Formula, Space group, System, Theory, Result, expt.
NaCl-type LaSe, -, -, PET-OMAD-S (machine-learned potential), atomic volume 27.3 Å³ per atom, volume 27.60 Å³/atom (diffraction)
Ba2N, R-3m, (0001) in-plane biaxial strain of +2.4%, DFT (r2SCAN), a 4.109 Å; unit-cell parameter c 22.81 Å; ρ_calc 4.310 g cm⁻³; nearest-neighbor distance averaged over all atoms 2.789 Å; shortest N–X distance (X in the first shell) 2.789 Å; longest N–X distance (X = first-shell neighbor) 2.789 Å, "unstrained Ba2N (R-3m): a = 4.029, c = 22.425 Å (293 K, diffraction)"